Formula; Symmetry; Case; Functional; Remark; Mean atomic volume [Å³/atom]; lab value
NbMoC2; P-62m; -; GGA-PBEsol; -; 10.7; -
Hf4O4TeS3; I4mm; -; r²SCAN+D3(BJ); -; 16.5; -
Y2STeH2; P-3m1; -; GGA-PBEsol; -; 16.5; -
Mn2C; Pnnm; ε_[010] = +0.8%, uniaxial; GGA-PBEsol; -; 9.4; -
C2H8FN4O4P; Cc; -; SevenNet-0+D3(BJ) (machine-learned potential); -; 9.3; volume = 9.40 Å³/atom (120 K, diffraction)
Se; C2/m; -; LDA; -; 25.2; Se (P21/c): volume = 28.47 Å³/atom (173 K, diffraction)
neptunium diboride; P6/mmm; -; GGA-PBEsol; -; 10.4; volume = 11.49 Å³/atom (diffraction)
CrTe2; Pnnm; +0.5% biaxial strain in the (001) plane; GGA-PBEsol; not the ground state; 23.3; -
GaSb2Se; R3m; -; vdW-DF-cx; -; 26.8; -
HfWV2C4; C2/m; -; HSE; -; 10.0; -
ordered GaP0.875Sb0.125; I-42m; +0.8% (001) biaxial strain; GGA-PBEsol; -; 21.2; -
Zr2WHf2C5; R-3m; -; r²SCAN; -; 12.2; -
Fe2CoNi4; Imm2; -; r²SCAN; -; 10.9; -
PtPdCd4; P4/mmm; -; r²SCAN; -; 21.7; -
C4H11NO2; P2_1/c; at a pressure of 3 GPa; CHGNet 0.3.0+D3(BJ) (machine-learned potential); -; 6.2; C4H11NO2 (P21/c) at ambient pressure: volume = 7.95 Å³/atom (200 K, diffraction)
LaLu2TaO7; Cmcm; +0.75% (001) biaxial strain; GGA-PBEsol; -; 13.3; -